Simulation summary

r2SCAN run on Ba3AlN3 [P63/m] finished: atomic volume = 23.2 Å3/atom
r2SCAN run on tetragonal Mg3Ag12Ga [P4/mmm, tetragonal] finished: atomic volume = 17.3 Å3/atom
r2SCAN run on tetragonal LaScMnGe2 [I-4m2, tetragonal] finished: atomic volume = 21.8 Å3/atom
r2SCAN run on monoclinic K3Ca2NpO6 [C2/m, monoclinic] finished: atomic volume = 16.0 Å3/atom
r2SCAN run on LiTaO3 [P4mm] finished: atomic volume = 12.3 Å3/atom; vs expt.: LiTaO3 (R3c): volume 10.57 Å³/atom (293 K, diffraction)
r2SCAN run on cubic NbMnCo2 [Fm-3m, cubic] finished: atomic volume = 13.2 Å3/atom
r2SCAN run on tetragonal Sr2IrGa7 [P-4m2, tetragonal] finished: atomic volume = 20.1 Å3/atom
r2SCAN run on Mo2RhPt [Pmm2] finished: atomic volume = 14.8 Å3/atom
r2SCAN run on tetragonal TiMnCu4Al2 [P4/mmm, tetragonal] finished: atomic volume = 13.2 Å3/atom
r2SCAN run on trigonal Ba3LaBi2O9 [P-3m1, trigonal] finished: atomic volume = 17.2 Å3/atom
r2SCAN+rVV10 run on tetragonal BaPdAgSb2 [P4/nmm, tetragonal] finished: atomic volume = 25.3 Å3/atom
r2SCAN run on monoclinic Ti4Nb2In3N3 [C2/c, monoclinic] finished: atomic volume = 14.7 Å3/atom
r2SCAN run on tetragonal La2AgZn3Ge4 [P-4m2, tetragonal] finished: atomic volume = 20.1 Å3/atom
r2SCAN run on tetragonal MnPd6In [P4/mmm, tetragonal] finished: atomic volume = 15.4 Å3/atom
r2SCAN+rVV10 run on monoclinic Cs2AgHg2Br8 [C2/m, monoclinic] finished: atomic volume = 33.3 Å3/atom
r2SCAN run on monoclinic Ta2CoAs [P21/m, monoclinic] finished: atomic volume = 15.2 Å3/atom